Experimentally, Cu2GeS3 (Cc) has a band gap of 1.59 eV (exciton photoluminescence). Experimentally, Cu2GeS3 (ZnS type) has a density of 4.36 g/cm³ (directly measured, not X-ray). Cu2GeS3 (Imm2) was studied in HSE06, where its computed min. direct gap equals 0.75 eV, its crystallographic density Dx equals 4.39 g cm⁻³ and its energy relative to competing phases equals 6 meV per atom.